Calculated properties

Formula	Space group	System	lab value	Theory	Remark	Result
monoclinic Ca₅Mg₄N₆	C2/m	(0 0 1) face	-	r²SCAN	-	surface energy σ 0.60 J m-2
Mg2NiH4	C2/c	(111) surface, slab: large	-	the study of adsorption in HSE06 (starting from r²SCAN's structures)	-	adsorption energy E_ads of CO calculated with the HSE06 hybrid functional -0.35 eV
Mg2Sc2Sn2O9	P-3c1	-	-	HSE	-	atomic volume 11.4 A^3/atom
trigonal N₂₄OTeW₆Zn₂₀	P3	neutral V_Zn, in the zinc-rich limit	-	r²SCAN	-	energy of formation 2.50 eV
trigonal Bi₈CaK₃Ni₆Sc₆Se₃Y₃	P3m1	-	-	r²SCAN	-	mass density 6.16 g/cm3; formation energy with respect to competing phases 65 meV/atom; E_coh per atom 4.13 eV per atom; density of states at the Fermi energy 0.14 per eV per atom
monoclinic BeGeRb₂Se₂Te₂	C2/c	-	-	r²SCAN+rVV10	-	bulk modulus K 16 GPa
RbCu3S2	P-3m1	-	-	r²SCAN	-	mass density 3.77 g/cm3; formation energy with respect to competing phases -25 meV/atom; E_coh per atom 3.66 eV per atom
monoclinic MoPd₂	C2/m	-	-	r²SCAN	-	shear modulus of elasticity 72 GPa; Young's modulus (Y) 194 GPa
rhombohedral K₄Se₆Zr₃	R3̄m	compare: mixture	-	LDA against the same mixture relaxed again	-	formation energy with respect to competing phases (LDA) 58 meV/atom
cubic LiO₄Rb₂V	F4̄3m	-	LiO4Rb2V (Cmc21): volume = 17.05 Å³/atom (diffraction)	r²SCAN+U	-	atomic volume 17.3 A^3/atom
tetragonal Cd₁₄Se₁₆Ti	P4̄2m	-	-	r²SCAN+rVV10	-	shear modulus of elasticity 14 GPa; Young's modulus (Y) 37 GPa
monoclinic AlBeCuMgS₄	P2₁	-	-	r²SCAN	-	DOS effective mass of electrons mde 0.40 m0; hole density-of-states effective mass 2.16 m0; smallest vertical gap to the next band up among states near the conduction band edge 0.13 eV; effective electron mass mn* in the direction of lowest mass 0.30 m0; maximum directional electron effective mass 0.44 m0; absolute CBM offset between spin channels 0.00 eV
hexagonal CRe₂	P6₃/mmc	(101̄0) face	-	r²SCAN	-	surface energy σ 3.84 J m-2
LiInSeS	Pmc21	-	-	r²SCAN	-	net spin moment 0.00 μB/atom
tetragonal Cs₂N₄SnW	I4̄	(1 1 2) face	-	r²SCAN+rVV10	-	surface energy σ 1.04 J m-2
trigonal IrNiSn₂	P3̄m1	-	-	r²SCAN	-	atomic volume 18.3 A^3/atom
MgCdAs4	P2221	-	-	r²SCAN	-	shear modulus of elasticity 21 GPa; Young's modulus (Y) 55 GPa
rhombohedral CoMo₃Ti₄	R3̄m	(011̄2) face	-	r²SCAN	-	workfunction 3.83 eV
tetragonal RhSn₂	I4/mcm	-	volume = 19.37 Å³/atom (diffraction)	r²SCAN	-	atomic volume 19.7 A^3/atom
orthorhombic B₅Sc₃Si	Cmcm	-	-	r²SCAN	-	E_f -0.73 eV per atom
orthorhombic HoPt	Pnma	(0 0 1) face	-	r²SCAN	-	surface energy σ 1.34 J m-2
orthorhombic O₄ReSr	Ama2	-	-	r²SCAN	the magnetic order is undecided	net spin moment 0.04 μB/atom
beta-In2Se3	R-3m	-	band gap = 1.31 eV (β)	HSE	-	computed band-gap energy 0.59 eV
Pa2SnO6	C2/c	-	-	r²SCAN	-	computed Eg^dir 2.14 eV
cubic C₃Sc₃Ta	I4₁32	-	-	r²SCAN+rVV10	-	mass density 6.03 g/cm3; E_coh per atom 7.05 eV per atom; density of states at the Fermi energy 0.296 per eV per atom
trigonal GeOSi₃	P3	-	-	r²SCAN	-	bulk modulus K 79 GPa
Co3PtO	R-3m	-	-	r²SCAN	-	mass density 11.09 g/cm3; formation energy with respect to competing phases 365 meV/atom; E_coh per atom 4.73 eV per atom; density of states at the Fermi energy 0.35 per eV per atom
cubic Co₂FeGa	Fm3̄m	-	band gap = 0 eV (metallic, no gap)	r²SCAN	-	computed band-gap energy 0.00 eV
orthorhombic Ba₂GeNi₂P	Cmc2₁	-	-	r²SCAN	-	atomic volume 23.8 A^3/atom
hexagonal Co₃CsO₈Pt	P6₃/mmc	-	-	r²SCAN	-	net spin moment 0.00 μB/atom
rhombohedral AlMg₁₃Se₇Te₇	R3	(112̄0) face	-	r²SCAN	-	surface energy σ 0.47 J m-2
V-phase AlSc₂Si₂	-	-	-	GGA-PBEsol	-	net spin moment 0.00 μB/atom